DFT results

When NbSnSe4 in C2/m is calculated with rev-vdW-DF2, the volume is 24 Å³ per atom.
When TlZnCl₃ in C2/m is calculated with HSE06, the volume is 30 Å³ per atom.
When La₃Fe₂N₃P₂ in I4/mmm is calculated with PBEsol, the volume is 15 Å³ per atom.
We ran HSE06 on Mg₂GeSiN₄ in I4̄ and found that its volume is 11 Å³ per atom.
We ran PET-OMat-S (machine-learned potential) on Ga₂Al₃AsSb₄ in Cm and found that its volume is 29 Å³ per atom.
We ran r2SCAN+SOC on ScHfRuIr in Imm2 and found that its volume is 17 Å³ per atom.
When CuCd₂GaSe₄ in Fmm2 is calculated with PBEsol, the volume is 25 Å³ per atom.
When MgCd₂ZnTe₄ in Cm is calculated with r2SCAN, the volume is 33 Å³ per atom.
We ran r2SCAN on MgTiO3 in P-1 and found that its volume is 14 Å³ per atom. In the lab, MgTiO3 (R-3) shows a volume of 10.25 Å³/atom (diffraction).
We ran PET-MAD-S 1.6 (machine-learned potential) on SnSi₃ in P4̄m2 and found that its volume is 23 Å³ per atom.
We ran SevenNet-0 (machine-learned potential) on BeMgGe₂N₄ in Ama2 and found that its volume is 11 Å³ per atom.
We ran PET-MAD-S 1.6 (machine-learned potential) on AlIn₃S₄ in Pm (remark: doubtful: it relaxed to a cell whose proportions differ from the given one's by over 8%) and found that its volume is 24 Å³ per atom.
When ZrNbAlC in P-3m1 is calculated with MACE-MPA-0 (machine-learned potential), the volume is 16 Å³ per atom.
We ran r2SCAN on Sc2Te3 in Fddd and found that its volume is 30 Å³ per atom. In experiments on Sc2Te3 (Fddd), the volume is 29.41 Å³/atom (298 K, diffraction).
When MgAgInSeS2 in Cm is calculated with PBEsol, the volume is 25 Å³ per atom.
When Bi₄Se₃O₄ in Amm2 is calculated with r2SCAN, the volume is 20 Å³ per atom.
When H₂HgNBr in Pmma is calculated with MACE-MPA-0+D3(BJ) (machine-learned potential), the volume is 17 Å³ per atom.
When Sc3SnS2 in C2/m is calculated with PBEsol, the volume is 19 Å³ per atom.
When Th₄PNAs₂O₂ in Pm is calculated with r2SCAN (remark: doubtful: this method may have relaxed the cell to another structure than the given one), the volume is 23 Å³ per atom.
When YSc₅Ga₆O₁₈ in P3 is calculated with PBEsol, the volume is 11 Å³ per atom.
We ran r2SCAN+D3(BJ) on ZrNi₂Te₃ in P2₁/m and found that its volume is 24 Å³ per atom.
We ran PBEsol on K₂Au₂ZrS₄ in C222 and found that its volume is 25 Å³ per atom.
When Ti3NbMo5 in Imm2 is calculated with r2SCAN, the volume is 16 Å³ per atom.
We ran MACE-MPA-0 (machine-learned potential) on Zr₆Mn₇ in R3̄m and found that its volume is 16 Å³ per atom.
We ran PET-OMat-S (machine-learned potential) on DyAgTe₂ in P4̄2₁m and found that its volume is 30 Å³ per atom.
We ran r2SCAN on Ga₅ScN₆ in Pmm2 and found that its volume is 12 Å³ per atom.
When Cs2MgBrCl3 in Immm is calculated with r2SCAN, the volume is 33 Å³ per atom.
When GaSc₂N₃ in Imm2 is calculated with HSE06, the volume is 13 Å³ per atom.
When InGaTeS in Ima2 is calculated with MACE-MPA-0 (machine-learned potential), the volume is 29 Å³ per atom.
We ran r2SCAN on Ti₂Ge in I4/mcm and found that its volume is 16 Å³ per atom.
We ran r2SCAN on CsKNaI₃ in C2/m and found that its volume is 45 Å³ per atom.
We ran r2SCAN+D3(BJ) on Ca₂AgN in Cmcm and found that its volume is 20 Å³ per atom.